Calculated properties

Ge by WC → atomic volume 23.0 Å³ per atom; vs measured: volume = 22.64 Å³/atom (298 K, diffraction)
SiGe (Iba2) by GFN1-xTB (tight binding) → atomic volume 21.3 Å³ per atom
ordered Ga<sub>0.5</sub>Al<sub>0.5</sub>Sb<sub>0.5</sub>As<sub>0.5</sub> (Pm) by PET-OMAD-S (machine-learned potential) → atomic volume 25.7 Å³ per atom
In2AlGaO6 (Cm) by PBEsol → atomic volume 11.4 Å³ per atom
Fe (Fm-3m) by PBE (remark: doubtful) → atomic volume 10.4 Å³ per atom; vs measured: Fe (Im-3m): volume = 11.78 Å³/atom (diffraction)
LaCo2Ge (R-3m) by SevenNet-0 (machine-learned potential) → atomic volume 18.3 Å³ per atom
Pt2Mo-type Ni<sub>2</sub>V (Immm) by MEAM (force field) (remark: doubtful: it relaxed to a cell whose proportions differ from the given one's by over 8%) → atomic volume 12.1 Å³ per atom; vs measured: volume = 11.57 Å³/atom (diffraction)
CdZnSeTe (R3m) by PBEsol → atomic volume 28.1 Å³ per atom
ordered Cd<sub>0.25</sub>Zn<sub>0.75</sub>O (Amm2) by LDA → atomic volume 12.9 Å³ per atom
BeGeAs<sub>2</sub> (R3m) by PET-MAD-S 1.6 (machine-learned potential) → atomic volume 20.0 Å³ per atom
Sn2GeSi3N8 (Pm) by PBEsol → atomic volume 12.4 Å³ per atom
BaSnZr2O6 (Pmm2) by MACE-MPA-0+D3(BJ) (machine-learned potential) → atomic volume 15.1 Å³ per atom
β-Sn by PET-OMat-S (machine-learned potential) → atomic volume 28.5 Å³ per atom; vs measured: volume = 27.06 Å³/atom (298 K, diffraction)
ZrGeSi<sub>4</sub>N<sub>8</sub> (P1) by GFN1-xTB (tight binding) → atomic volume 11.2 Å³ per atom
beta-Ga2O3 (C2/m) by revPBE+D3 → atomic volume 10.9 Å³ per atom; vs measured: volume = 10.44 Å³/atom (273 K, diffraction)
TiPtSi2 (Pmn21) by MACE-MPA-0 (machine-learned potential) → atomic volume 14.3 Å³ per atom
rutile VO<sub>2</sub> by PBEsol → atomic volume 9.6 Å³ per atom; vs measured: volume = 9.77 Å³/atom (diffraction)
ZnSe by PBE → atomic volume 24.2 Å³ per atom; vs measured: volume = 22.76 Å³/atom (diffraction)
Ti<sub>4</sub>SiPd (P-6m2) by PW91 → atomic volume 15.9 Å³ per atom
Mo<sub>2</sub>TiS<sub>4</sub> (C2/m) by r²SCAN → atomic volume 16.5 Å³ per atom
In<sub>2</sub>Te<sub>5</sub> (Cmc2<sub>1</sub>) by PBE+D3(BJ) → atomic volume 33.5 Å³ per atom; vs measured: In2Te5 (C2/c): volume = 35.19 Å³/atom (diffraction)
ordered Sn<sub>0.5</sub>Ge<sub>0.25</sub>Si<sub>0.25</sub> (C2) by PET-OMat-S (machine-learned potential) → atomic volume 29.0 Å³ per atom
K2Ag4S3 (C2/m) by PBEsol → atomic volume 22.0 Å³ per atom; vs measured: volume = 22.82 Å³/atom (diffraction)
PtPb4 (P4/nbm) by PET-MAD-S 1.6 (machine-learned potential) → atomic volume 27.9 Å³ per atom; vs measured: volume = 26.55 Å³/atom (diffraction)